Calculated properties

[DFT (r2SCAN)] InAlN2 (Pna2_1): r2SCAN band gap at 300 K = 1.74 eV; vs observed: Al0.5In0.5N (alloy, wurtzite, P63mc): optical gap = 2.56 eV (film, sputtered on sapphire, degenerate n-type 10^20-10^21 cm-3, Burstein-Moss shifted)
[DFT (r2SCAN)] stannite-type Ag2ZnSnS4: r2SCAN band gap at 300 K = 0.62 eV
[DFT (r2SCAN)] BaAg2SnS4 (I222): r2SCAN band gap at 300 K = 0.68 eV; vs observed: band gap = 1.77 eV (orthorhombic, single crystal)
[DFT (r2SCAN)] beta-Ga2O3 (C2/m): r2SCAN band gap at 300 K = 2.34 eV; vs observed: band gap = 4.9 eV (monoclinic)
[DFT (r2SCAN)] monoclinic AlNbO4: r2SCAN band gap at 300 K = 3.30 eV
[DFT (r2SCAN)] InAl7N8 (Cm): r2SCAN band gap at 300 K = 3.32 eV
[DFT (r2SCAN)] clinoenstatite-type MgGeO3: r2SCAN band gap at 300 K = 2.74 eV; vs observed: MgGeO3 (Pbca): optical gap = 5.68 eV (polycrystal, 295 K, diffuse reflectance)
[DFT (r2SCAN)] CaAl2O4 (P2_1/m): r2SCAN band gap at 300 K = 4.95 eV
[DFT (r2SCAN)] perovskite CaSnO3: r2SCAN band gap at 300 K = 2.52 eV; vs observed: band gap = 4.4 eV (powder, diffuse reflectance)
[DFT (r2SCAN)] IrAsP (P2_1/c): r2SCAN band gap at 300 K = 0.77 eV
[DFT (r2SCAN)] BaYCuS3 (Cmcm): r2SCAN band gap at 300 K = 1.25 eV